Simulation summary

crystal & symmetry & system & theory & remark & result & experiment \\
\hline
VTi2ZrN4 & R-3m & - & vdW-DF-cx & - & near-Fermi-level density of states (DOS, window half-width ≈ 0.2 eV) 0.474 states/eV per atom & - \\
Ni9TiSb2 & P4/mmm & neutral missing Ti atom (VTi), 48-atom cell & HSE06 & doubtful: the average over energy may be far from the value at the Fermi level itself, and can even change the other way & near-Fermi-level density of states (DOS, window half-width ≈ 0.4 eV) 0.390 states/eV per atom & - \\
rhombohedral CaC6 & - & substitutional Zr impurity at the Ca site (ZrCa), 1 in 8 & MS-B86bl & doubtful: it includes the strain energy of another functional's geometry & energy of substitution 1.1 eV & - \\
Ga2Ti6C & Fm-3m & substitutional Al impurity at the Ga site (AlGa), 1 in 8 & PBEsol & - & a 8.110 Å; average distance from the dopant site to its 12 nearest neighbors 2.878 Å; ΔV_atom/V_atom 0.282 % & - \\
Pt2Zr2Te3Se5 & Pm & - & rev-vdW-DF2 & - & ΔEf -0.8 eV per atom & - \\
PtCaP (11-20) surface & P-6m2 & 22.1 Å film & r2SCAN & - & workfunction 4.0 eV & - \\
V3Ga2 & P4/mbm & (100) surface, 13.0 Å film & r2SCAN & - & average nearest-neighbor distance ⟨dNN⟩ 2.491 Å; slab thickness between the outermost nuclei 12.31 Å; minimum distance between any two atoms 2.439 Å & - \\
Ta5Sb4 & I4/m & - & MS1 & doubtful: it includes the strain energy of another functional's geometry & ΔEf -0.2 eV per atom & - \\
BiPtSb (001) surface & P2_13 & 6.6 Å film & r2SCAN & - & average nearest-neighbor distance ⟨dNN⟩ 2.640 Å; slab thickness between the outermost nuclei 4.741 Å; minimum distance between any two atoms 2.586 Å & - \\
SnSiGe2 & P-3m1 & - & PBEsol & - & atomic volume 25 Å³/atom & - \\
wolframite-type GaTaO4 & P2/c & Lu substituting for Ta, 1 in 8 & r2SCAN-L & - & cell spin magnetic moment 2 μ_B; largest local magnetic moment (spin contribution) 0.512 μ_B & - \\
AlInO3 (11-20) surface & R3c & 5.1 Å film & r2SCAN+D3(BJ)-ATM & doubtful: it includes the strain energy of another functional's geometry & specific surface energy 1.6 J m-2 & - \\
Zn6Ir2Mg & - & (11-20) film, about 7 Å thick ({10-10} on the underlying hexagonal axes), with Cd for the outermost Zn & r2SCAN & - & workfunction 4.2 eV & - \\
B20 RuGe & P213 & - & HSE06 & - & theoretical electronic band gap 0.6 eV & band gap 0.15 eV (B20 cubic, ceramic, electrical resistivity) \\
Sn4AuPd & P4/mmm & substitutional Sb impurity at the Sn site (SbSn), 1 in 16 & r2SCAN & - & energy of substitution 0.3 eV & - \\
YVO3 & Pnma & (001) surface, 10.4 Å film & PBEsol & - & net magnetization 0.4 μ_B/atom & - \\
HfN & P6_3/mmc & substitutional Cl impurity at the N site (ClN), 1 in 16 & SG4 & - & near-Fermi-level density of states (DOS, window half-width ≈ 0.4 eV) 0.245 states/eV per atom & - \\
PtFeCa4O8 & Cmmm & - & PBEsol & - & near-Fermi-level density of states (DOS, window half-width ≈ 0.4 eV) 0.282 states/eV per atom; spin polarisation of the electronic states near the Fermi level -43.77 %; largest local magnetic moment (spin contribution) 2.896 μ_B & - \\
AlGa2AsSe3 (010) surface & Cm & 9.7 Å film & r2SCAN+D3(BJ)-ATM & doubtful: the cell's symmetry or starting geometry may have kept it from a lower structure & specific surface energy 0.6 J m-2 & - \\
PtRh2Mn3 (10-10) surface & P-3m1 & 7.4 Å film & r2SCAN & - & net magnetization 2.4 μ_B/atom & - \\
WTa2 & - & (110) film, about 9 Å thick ({611} on the underlying cubic axes) & r2SCAN & - & near-Fermi-level density of states (DOS, window half-width ≈ 0.2 eV) 0.895 states/eV per atom & - \\
PdAgF4 & C2/m & (100) surface, 10.7 Å film & HSE06 & doubtful & workfunction 6.9 eV & - \\
NbV2Ga2 & C2/m & - & PET-OMat-S (machine-learned potential) & without LO-TO splitting & highest optical phonon frequency at Γ 271 cm⁻¹ & - \\
CuYS2 (11-20) surface & P3m1 & 3.9 Å film & r2SCAN & - & specific surface energy 0.6 J m-2 & - \\
Zr2HfCa3N6 (100) surface & C2/m & 21.1 Å film & LDA & - & theoretical electronic band gap 0.4 eV & - \\
V3TaO10 & P1 & - & vdW-DF & doubtful & average electron effective mass 3.28 m₀ & - \\
Al2InSc5 & I4/mcm & substitutional Lu impurity at the Sc site (LuSc) (6-fold site), 1 in 20 & MS0 & doubtful: it includes the strain energy of another functional's geometry & energy of substitution 0.2 eV & - \\
Fe11Si5 & Pm-3m & - & OFR2 & - & near-Fermi-level density of states (DOS, window half-width ≈ 0.4 eV) 0.729 states/eV per atom; spin polarisation of the electronic states near the Fermi level 46.72 %; largest local magnetic moment (spin contribution) 2.590 μ_B & - \\
CuSr2P2O8 (001) surface & C2/m & 6.3 Å film & PBEsol+SOC & not the ground state; doubtful: it includes the strain energy of another functional's geometry & specific surface energy 0.4 J m-2 & - \\
AlGa2NiRu2Ti3 & Amm2 & - & rSCAN & - & near-Fermi-level density of states (DOS, window half-width ≈ 0.4 eV) 0.615 states/eV per atom & - \\
Pt3Ba2 & - & (110) film, about 7 Å thick & PBEsol & - & workfunction 3.0 eV & - \\
Cs2PtCl4 & P4/mmm & neutral Cl vacancy, 28-atom cell & r2SCAN+rVV10 & - & cell spin magnetic moment 1 μ_B; largest local magnetic moment (spin contribution) 0.522 μ_B & - \\